First-principles data

WC gives strontium peroxide [Cmcm] (-1% uniaxial strain along [100]) a theoretical smallest direct gap of 2.997 eV.
BEEF-vdW predicts that Ag₂Sn [Cmcm] has a theoretical band gap of 0.00 eV.
GGA-PBEsol predicts that FePTe [P2₁/c] (on the lattice of FeAsTe) (remark: without LO-TO splitting) has a top optical phonon of 387 cm-1.
HSE06 gives MgPb₅SSe₅ [P2/m] (+1.5% biaxial strain in the (001) plane) a theoretical smallest direct gap of 0.833 eV, an energy relative to the unstrained cell of 2.828 meV/atom and a mean in-plane stress, positive in tension of 1.086 GPa.
r²SCAN predicts that W2V2CN3 [Pm] has a theoretical band gap of 0.00 eV.
As measured, ScNbO4 (P2/c) has a band gap of 4.8 eV (monoclinic wolframite-type, powder, UV-vis diffuse reflectance). TPSS gives monoclinic wolframite scandium niobate a theoretical band gap of 3.67 eV.
SCAN+rVV10 predicts that magnesium indium oxide [R3m] has a volume of 12.5 Å³/atom.
r²SCAN predicts that V2IrC [R3m] (-0.5% uniaxial strain along [11-20]) has a lowest optical phonon at the zone centre (negative if imaginary) of 118.5 cm⁻¹.
GGA-PBEsol gives Lu2CuAl3 [P3m1] a density of states within about 0.2 eV of the Fermi level of 0.494 states/eV per atom, a shear modulus (Hill average) of 52.61 GPa, a Young's modulus (Hill average) of 129.7 GPa, an elastic constant C11 of 167.9 GPa, an elastic constant C12 of 60.63 GPa and an elastic constant C13 of 56.09 GPa.
GGA-PBEsol gives Hf₂ZrNbN₄ [Pmmm] a volume of 11.2 Å³/atom.
DD-PBE0 predicts that ordered CdS₀.₂Te₀.₈ [I4̄] (+2.25% shear strain between [001] and [110]) has a theoretical smallest direct gap of 1.214 eV.
GFN1-xTB (tight binding) gives GaAl₂P₂As [I4̄m2] (+4.5% uniaxial strain along [110]) an energy relative to the unstrained cell of 9.209 meV/atom and a uniaxial stress, positive in tension of 3.117 GPa.
HSE06 predicts that TaPd₂Ni [P4/mmm] has a theoretical band gap of 0.00 eV.
GGA-PBEsol gives SrCu₂Ga [R3̄m] an energy of formation of -0.25 eV/atom.
DD-RSH-CAM predicts that Ga₂AlP₂As [I4̄m2] (-1.5% biaxial strain in the (001) plane) has a theoretical band gap of 1.96 eV.
GGA-PBEsol predicts that Mg₃Mn₂FePt₆ [Cmmm] (remark: not the ground state; doubtful: it relaxed to a cell whose proportions differ from the given one's by over 8%) has a density of states within about 0.4 eV of the Fermi level of 0.563 states/eV per atom, a spin polarisation near the Fermi level of -28.80 %, a shear modulus (Hill average) of 71.33 GPa, a Young's modulus (Hill average) of 185.9 GPa, a highest zone-centre vibration of the computed cell of 316.9 cm⁻¹ and a largest spin moment on one atom of 3.709 μB.